{"compound": "GaMnNi2(100) surface", "space_group": "I4/mmm", "system": "7.5 Å thick film", "method": "GGA-PBEsol", "mean nearest-neighbour (NN) spacing [Å]": 2.443, "film thickness (nucleus to nucleus) [Å]": 5.791, "minimum nearest-neighbour distance [Å]": 2.368}
{"compound": "CP4Ti5", "space_group": "C2/m", "system": "neutral phosphorus vacancy (V_{P}) (site 1 of 2), 30-atom cell, μi = μi(pure element)", "method": "optB88-vdW", "remark": "doubtful: it includes the strain energy of another functional's geometry", "formation energy [eV]": 1.6}
{"compound": "Ge2W(100) surface", "space_group": "I4/mmm", "system": "6.7 Å thick film", "method": "r2SCAN+rVV10", "remark": "doubtful: it includes the strain energy of another functional's geometry", "surface energy per unit area [J/m^2]": 2.4}
{"compound": "ordered W0.5Mo0.5Si2(100) surface", "space_group": "C2/m", "system": "15.6 Å thick film", "method": "LDA", "mean nearest-neighbour (NN) spacing [Å]": 2.544, "film thickness (nucleus to nucleus) [Å]": 14.06, "minimum nearest-neighbour distance [Å]": 2.491}
{"compound": "cubic perovskite BRh3Sc", "system": "scandium-site titanium (Ti_{Sc}), 25% Ti doping", "method": "GGA-PBE", "length of lattice vector a [Å]": 4.106, "average of the 12 shortest interatomic distances from the doping site [Å]": 2.855, "relative variation of the volume per atom [%]": -0.924}
{"compound": "Pb2SSe2Sn(11-20) surface", "space_group": "P3m1", "system": "8.6 Å thick film", "method": "HSE", "valence band maximum below the vacuum level [eV]": 4.9}
{"compound": "NbTe4W", "space_group": "P-6m2", "system": "neutral niobium vacancy (V_{Nb}), 24-atom cell, μi = μi(pure element)", "method": "rev-vdW-DF2", "formation energy [eV]": 2.5}
{"compound": "C3HfTa2", "space_group": "P-3m1", "method": "SevenNet-0 (machine-learned potential)", "bulk elastic modulus [GPa]": 293}
{"compound": "ScSe", "system": "(001)-oriented slab, around 8 angstroms thick, outermost scandium swapped out for manganese", "method": "GGA-PBE", "net magnetic moment μ [μB per atom]": 1.5}
{"compound": "ordered CdSe0.2Te0.8", "space_group": "R3m", "system": "tellurium-site antimony (Sb_{Te}) (site 1 of 4), 8.33% Sb doping", "method": "r²SCAN", "calculated max. energy gap near EF [eV]": 0.656, "calculated E_LUMO − E_HOMO [eV]": 0.000, "lab value": "undoped CdSe0.2Te0.8 (alloy, F-43m): band gap 1.43 eV (photoluminescence)"}
{"compound": "SrHfO3", "space_group": "Pnma", "method": "GGA-PBEsol", "V/N [Å3/atom]": 13}
{"compound": "ordered GaTe0.5Se0.5", "space_group": "P3m1", "system": "2D sheet, number of layers: 1", "method": "PBE+D3(BJ)", "cleavage energy [J/m^2]": 0.3}
{"compound": "lonsdaleite Si(11-20) surface", "system": "slab thickness 3.8 Å, H-passivated", "method": "HSE", "calculated energy gap [eV]": 3.9, "lab value": "bulk Si (4-layer polytype, P63/mmc): band gap 1.2 eV (optical transmission)"}
{"compound": "AlMoSi(0001) surface", "space_group": "P3_212", "system": "8.8 Å thick film", "method": "GGA-PBEsol", "WF [eV]": 4.1}
{"compound": "Heusler AlNbRu2(110) surface", "system": "4.4 Å thick film", "method": "PW91", "remark": "doubtful: it includes the strain energy of another functional's geometry", "surface energy per unit area [J/m^2]": 2.3}
{"compound": "ordered Sc0.5Ga0.5N(11-20) surface", "space_group": "P3m1", "system": "6.8 Å thick film", "method": "GGA-PBE", "valence band maximum below the vacuum level [eV]": 4.4}